First-principles data

| Compound | Symmetry | System | experimental value | Method | Remark | Result |
|---|---|---|---|---|---|---|
| Cu₂NiO₃ | P4₂/mmc, No. 131 | -1.2% uniaxial strain along [110] | - | PBE | - | calculated bandgap energy 0.00 eV |
| Y3Sc2InN6 | Cm | - | - | PBEsol | - | hole effective mass (harmonic mean over directions) 0.387 m₀ |
| ordered In₀.₅Ga₀.₅Se | P3m1, No. 156 | +3% uniaxial strain along [11-20], other dimensions held | - | HSE06@PBE | - | calculated bandgap energy 0.70 eV |
| pyrite-type OsSe₂ | - | - | - | BLYP | doubtful | density of electronic states g(E) within roughly 0.4 eV on either side of the Fermi level 0.134 states/eV per atom |
| LaTaP₂I₂ | R3̄m, No. 166 | - | - | PBE | - | mass density 6.767 g/cm^3; avg. NN distance r_NN 2.756 Å; unit-cell edge length a 5.253 Å; c-axis length 19.58 Å; average I-site bond length (6 nearest neighbors) 3.120 Å |
| MnCoOS | Cm, No. 8 | - | - | TPSS | - | net magnetic moment μ 0.00 μB/atom |
| MgCd2ZnTe4 | Cm | - | - | PBE | - | formation energy -0.55 eV/atom |
| L10 NiFe | P4/mmm | - | NiFe (alloy, Fm-3m): ordered moment = 2.6 μB (for Fe, neutron diffuse scattering) | r²SCAN | - | density of electronic states g(E) within roughly 0.2 eV on either side of the Fermi level 0.595 states/eV per atom; average Fermi velocity 5.330 10⁵ m/s; spin polarization near the Fermi level -56.19 %; max. atomic spin moment m_s 2.951 Bohr magnetons |
| Cd₂FeV₂O₈ | Cmce, No. 64 | - | - | PBE+U | - | unit-cell edge length a 6.491 Å; lattice constant b 12.45 Å; c-axis length 8.656 Å |
| Ta₂W₄CN₅ | P3m1, No. 156 | - | - | PBEsol | doubtful: it includes the strain energy of another functional's geometry | formation energy -0.73 eV/atom |
| NiHfO₃ | R3c, No. 161 | on the lattice of NiTiO3 | - | r²SCAN | doubtful | electron effective mass 4.98 m₀ |
| Na₃Ag₃O₂I₂ | P4̄m2, No. 115 | -1% biaxial strain in the (001) plane | - | PBEsol | - | E(ε) − E(0) 0.776 meV per atom; average in-plane normal stress (+ tensile, − compressive) -0.569 GPa |